Computed values

With DFT (r2SCAN), we obtain for Ga2Y4O9 (P2_1/c) an incompressibility of 135 GPa.

With r²SCAN+rVV10, we obtain for GeW17Se36 (P-6m2) an incompressibility of 51 GPa.

With r²SCAN+U+rVV10, we obtain for NiWO4 (P2/c) an incompressibility of 181 GPa. In experiments on NiWO4 (P2/c), the bulk modulus is 137 GPa (monoclinic wolframite, powder, high-pressure synchrotron XRD).

With DFT (r2SCAN), we obtain for CaNiIn4 (Cmcm) an incompressibility of 62 GPa.

Calculations on BiLuSrBaO6 (P2_1) with DFT (r2SCAN) yield an incompressibility of 132 GPa.

With r²SCAN+rVV10, we obtain for fcc strontium an incompressibility of 12 GPa. In the lab, it shows a bulk modulus of 12.1 GPa.

With r²SCAN+rVV10, we obtain for Ag2RuBr6 (R-3) an incompressibility of 23 GPa.

Calculations on ordered Ta2.5Nb0.5C2 (C2/m) with DFT (r2SCAN) yield an incompressibility of 273 GPa.

With r²SCAN+rVV10, we obtain for Tl2MnGeTe4 (I-42m) an incompressibility of 28 GPa.

Calculations on rock-salt scandium bismuthide (Fm-3m) with r²SCAN+rVV10 yield an incompressibility of 66 GPa.

Calculations on ZrAsSe (Immm) with DFT (r2SCAN) yield an incompressibility of 100 GPa.

Calculations on cadmium sulfate (Cmcm) with DFT (r2SCAN) yield an incompressibility of 63 GPa.